Computed values

Formula; Symmetry; Case; Method; Remark; Result; experiment
cadmium orthostannate (Cd₂SnO₄); Pbam, no. 55; geometry optimized with r2SCAN; G0W0 and the Wannier-Mott model, for the lowest exciton, which may be dark or indirect; with the binding by the Wannier–Mott model; calculated optical gap 2.05 eV; -
La2O2(SO4); C2/c; -; LAK; -; "lattice constant a 14.503 Å; lattice constant b 4.315 Å; lattice constant c 8.447 Å; cell angle β 107.05 degrees"; a = 14.349, b = 4.285, c = 8.386 Å (powder, neutron and X-ray diffraction, on the paper's own axes)
In₂Na₂S₆Si; Cc, no. 9; -; LAK; -; energy of formation -1.08 eV per atom; -
lanthanum tetraboride (LaB₄); P4/mbm, no. 127; -; DFT (r2SCAN); -; energy of formation -0.61 eV per atom; -
BiCdClO₂; P2₁/m, no. 11; -; revTPSS; -; "lattice constant a 6.085 Å; lattice constant b 4.181 Å; lattice constant c 7.606 Å; cell angle β 100.51 degrees"; a = 7.588, b = 4.14, c = 6.059 Å (293 K, powder X-ray diffraction, on the paper's own axes)
NbBr5; P-1; on the r2SCAN+rVV10 structure; PBE0; -; calculated least direct gap 3.22 eV; -
AgI; F-43m; -; B3LYP; -; calculated least direct gap 2.75 eV; band gap 2.82 eV (sphalerite, 300 K, direct)
FeTi; Pm-3m, no. 221; -; vdW-DF3-opt2; -; "longitudinal speed of sound 7.02 km/s; transverse speed of sound 3.82 km/s; Debye temperature 540 K"; Debye temperature 529 K (CsCl type, Mossbauer lattice temperature from 78-295 K slope, bare Fe atom mass assumed, 57Fe Mossbauer recoil-free fraction)
Cr2AlC MAX phase; P63/mmc; -; vdW-DF-cx; -; "lattice constant a 2.823 Å; lattice constant c 12.632 Å"; a = 2.86, c = 12.82 Å (H phase)
MnP-type cobalt monophosphide; -; -; r2SCAN+rVV10; -; "elastic constant C33 335 GPa; elastic constant C44 111 GPa; elastic constant C66 126 GPa"; -
lacunar spinel GaMo₄S₈; F-43m, no. 216; -; DFT (r2SCAN); -; lattice constant a 9.790 Å; a = 9.74 Å (diffraction)
coloradoite (mercuric telluride); -; -; rVV10; -; lattice constant a 6.675 Å; a = 6.462 Å (zincblende, 298 K)